Calculated properties

1. SnSi5 (#156): GFN1-xTB (tight binding) lowest optical phonon frequency at Γ (imaginary shown as negative) 51.84 cm⁻¹
2. TaRhNiLi (#119): HSE (remark: without LO-TO splitting) highest-frequency Γ mode without LO–TO splitting 496 cm⁻¹
3. Ru7Cu (#225): LDA (remark: doubtful) density of states within about 0.2 eV of the Fermi energy 1.387 states/eV per atom
4. B2 LaIn: LDA density of states within about 0.4 eV of the Fermi energy 0.756 states/eV per atom
5. Hf2Cr3Mn (#166), +2.4% axial strain in the [11-20] direction: AM05 V/N 14.1 A^3/atom
6. Au8SF6 (#148): r²SCAN (remark: without LO-TO splitting) highest-frequency Γ mode without LO–TO splitting 394 cm⁻¹
7. InP (#87): SOGGA V/N 20.6 A^3/atom [observed: InP (F-43m): volume 25.27 Å³/atom (diffraction)]
8. Ga8N5P3 (#156): PET-OMat-S (machine-learned potential) bulk modulus 110 GPa
9. MgGeN2 (#194): r²SCAN lowest optical phonon frequency at Γ (imaginary shown as negative) -78.74 cm⁻¹
10. Y3Sc2InN6 (#12), +1.2% axial strain in the [010] direction: r²SCAN V/N 13.4 A^3/atom
11. Li2BaTe2 (#139): GGA-PBEsol (remark: doubtful) εs 17.2
12. BiScO3 (#161), in the BiGaO3 lattice: r²SCAN calculated lowest direct bandgap 3.515 eV
13. TaNbSi2C4 (#156), (10-10)-plane biaxial strain: -4.5%, cell clamped out of plane: r²SCAN lowest optical phonon frequency at Γ (imaginary shown as negative) 57.86 cm⁻¹
14. Sc2AlF9 (#164): G0W0+BSE (remark: doubtful: the result may have an error that comes from the set-up or the analysis) n at 589 nm including e–h interaction 1.397
15. ZrAuLi (#107): SevenNet-0 (machine-learned potential) (remark: doubtful: it relaxed to a cell whose proportions differ from the given one's by over 8%; without LO-TO splitting) highest-frequency Γ mode without LO–TO splitting 392 cm⁻¹
16. NbPd2 (#71): r²SCAN λep 0.400, electronic mean free path at T = 300 K 7.941 nm
17. KAgB2O4 (#8): r²SCAN (remark: doubtful) hole effective mass mh* harmonically averaged over directions 3.135 m0
18. Ba2YAuO6 (#225): optPBE-vdW formation energy -2.35 eV/atom
19. CaAlGaPo4 (#23): HISS V/N 34.1 A^3/atom
20. TiPtAu (#107): PBEsol+SOC calculated band gap 0.00 eV
21. Sc2ZnPd (#225): SCAN density of states within about 0.2 eV of the Fermi energy 0.567 states/eV per atom, avg. Fermi velocity vF 5.488 10⁵ m/s
22. Ba2MnTeO6 (Fm-3m): r²SCAN (remark: not the ground state) V/N 13.9 A^3/atom [observed: volume 13.82 Å³/atom (2 K, diffraction)]
23. Sr2MgIn3 (#8): OFR2 (remark: doubtful: it includes the strain energy of another functional's geometry) formation energy -0.48 eV/atom
24. LiLuS2 (R-3m): r²SCAN unit cell dimension a 3.818 Å, c lattice constant 18.44 Å, mass density 5.267 g/cm3, mean nearest-neighbor separation 2.680 Å, Li–neighbour distance averaged over the 6 closest atoms 2.701 Å [observed: a = 3.813, c = 18.41 Å (α-NaFeO2 type, X-ray diffraction)]